DFT results

Crystal, Space group, System, Theory, Remark, Result, measured
cubic Cu3BeO4, P-43m, -, N12, -, lowest optical phonon at the zone centre (negative if imaginary) 77.59 cm⁻¹, -
rhombohedral BiLuC3N6, R3, +2% isotropic strain within the (0001) plane, r2SCAN, -, electron effective mass 1.32 m_e, -
tetragonal RuIrMnTi, P42/mmc, -, PBEsol+DMFT, -, largest lasting moment of a d shell in the paramagnet 3.530 μB; largest instantaneous moment of a d shell 3.710 μB, -
orthorhombic ordered Mg0.25Hg0.75S0.25Te0.75, Amm2, -, PBEsol, -, formation energy -0.29 eV/atom, -
monoclinic AsOF, P21, -, rVV10, -, density 3.731 g/cm³; mean distance to the nearest neighbour 1.833 Å; lattice constant a 3.960 Å; lattice constant b 4.494 Å; lattice constant c 5.525 Å; β of the conventional cell 95.64 °, -
hexagonal PtS2, P63mc, same cell size and shape as PbS2, GW (G0W0@HSE06), -, calculated smallest direct gap 1.909 eV, -
rhombohedral ZrSiO4, R-3m, -, r²SCANh, -, calculated band gap 2.73 eV, ZrSiO4 (I41/amd): band gap 7.1 eV (estimate from synchrotron-excited luminescence spectra)
monoclinic CoAl7MoTa2, Cm, -, r2SCAN, -, elastic Debye temperature 468.4 K, -
tetragonal InSe, I4/mmm, "(110) in-plane biaxial strain of -3%, no out-of-plane cell relaxation", r2SCAN, -, "density of states within about 0.2 eV of the Fermi level 0.050 states/eV per atom; energy relative to the unstrained cell 24.65 meV/atom; mean in-plane stress, positive in tension -5.716 GPa", -
CaY2TiP4, P2/m, -, PBEsol+DMFT, -, largest lasting moment of a d shell in the paramagnet 0.059 μB; largest instantaneous moment of a d shell 1.509 μB; mass enhancement of the quasiparticles 1.056, -
monoclinic Ni3PdPt2, P2/m, same cell size and shape as Co2PdNi3, LDA, -, calculated band gap 0.00 eV, -
Sr3In2O6, I4/mmm, -, r2SCAN, -, lattice constant a 4.126 Å; lattice constant c 20.43 Å; density 5.617 g/cm³; mean distance to the nearest neighbour 2.187 Å; shortest distance from O to its first shell of neighbours 2.070 Å; longest distance from O to its first shell of neighbours 2.102 Å, -
cubic Mo3Al, Fm-3m, -, vdW-DF3-opt2, -, bulk modulus 222 GPa, -
trigonal W3TaSe5Te3, P3m1, -, PBEsol, doubtful: it includes the strain energy of another functional's geometry, formation energy -0.18 eV/atom, -
rhombohedral Zn2LuSbO6, R3, -, TASK, -, electron effective mass 0.35 m_e, -
V5Co, Cmmm, -0.75% biaxial strain in the (001) plane, r2SCAN, -, "density of states within about 0.2 eV of the Fermi level 0.908 states/eV per atom; energy relative to the unstrained cell 1.157 meV/atom; mean in-plane stress, positive in tension -1.519 GPa", -